* BaClSb [P4/nmm, no. 129]: DFT (r2SCAN) cell volume per atom 31.9 Å³/atom
* CaPbCr2O6 [Imm2]: DFT (r2SCAN) cell volume per atom 10.9 Å³/atom
* gadolinium nickel boride (Gd$_{2}$Ni$_{3}$B$_{6}$) [Cmmm, no. 65]: DFT (r2SCAN) cell volume per atom 10.7 Å³/atom
* Ta2NiB2 [P4/mbm]: DFT-PBE cell volume per atom 11.3 Å³/atom
* strontium zinc nitride (SrZn$_{2}$N$_{2}$) [P-3m1, no. 164]: HSEsol cell volume per atom 13.0 Å³/atom
* Pd-Cu-Hg-Sn compound Pd$_{4}$CuHg$_{2}$Sn [P4/mmm, no. 123]: DFT (r2SCAN) cell volume per atom 16.5 Å³/atom
* pyrargyrite silver thioantimonite: DFT (r2SCAN) cell volume per atom 22.8 Å³/atom [experimental value: volume = 21.91 Å³/atom (diffraction)]
* LaN$_{2}$PaTe [I4mm, no. 107]: DFT-PBE cell volume per atom 21.2 Å³/atom
* rubidium potassium indium fluoride (Rb$_{2}$KInF$_{6}$) [Fm-3m, no. 225]: DFT (r2SCAN) cell volume per atom 19.0 Å³/atom [experimental value: volume = 18.78 Å³/atom (298 K, diffraction)]
* rubidium lithium scandium fluoride (Rb$_{2}$LiScF$_{6}$) [Fm-3m, no. 225]: DFT-PBE cell volume per atom 15.2 Å³/atom
* NaSbSe$_{2}$ [R-3m, no. 166]: DFT (r2SCAN) cell volume per atom 25.8 Å³/atom
* Se$_{5}$TeW$_{3}$ [Cm, no. 8]: optB86b-vdW cell volume per atom 21.6 Å³/atom
* rubidium lithium chloride (Rb$_{4}$LiCl$_{5}$) [I4/m, no. 87]: r²SCAN+rVV10 cell volume per atom 28.9 Å³/atom
* sodium nickel fluoride (Na$_{5}$Ni$_{3}$F$_{18}$) [C2, no. 5]: r²SCAN+U cell volume per atom 13.2 Å³/atom
* sodium strontium bismuth oxide (Na$_{3}$SrBiO$_{5}$) [P-1, no. 2]: DFT (r2SCAN) cell volume per atom 14.3 Å³/atom
* cubic BaCl2 [Fm-3m]: r²SCAN0 cell volume per atom 32.8 Å³/atom [experimental value: volume = 32.95 Å³/atom (diffraction)]
* barium silver fluoride (BaAgF$_{4}$) [I4/mcm, no. 140]: DFT (r2SCAN) cell volume per atom 17.7 Å³/atom
* PdPtI8 [I41]: r²SCAN+rVV10 cell volume per atom 35.5 Å³/atom
* Zr-Rh compound Zr$_{2}$Rh [Fd-3m, no. 227]: DFT (r2SCAN) cell volume per atom 20.1 Å³/atom
* olivine ferric phosphate [Pnma, no. 62]: r²SCAN+U cell volume per atom 11.5 Å³/atom [experimental value: volume = 11.32 Å³/atom (diffraction)]
* NiFe$_{2}$O$_{4}$ (nickel ferrite) [Pmma, no. 51]: r²SCAN+U cell volume per atom 10.6 Å³/atom
* Bi$_{2}$O$_{2}$PtS$_{2}$ [Cmcm, no. 63]: r²SCAN+D4 cell volume per atom 19.4 Å³/atom
* B$_{2}$EuO$_{6}$Si [R-3, no. 148]: DFT (r2SCAN) cell volume per atom 10.2 Å³/atom
* ClLi$_{3}$Nb$_{2}$S$_{4}$ [R-3m, no. 166]: DFT (r2SCAN) cell volume per atom 15.8 Å³/atom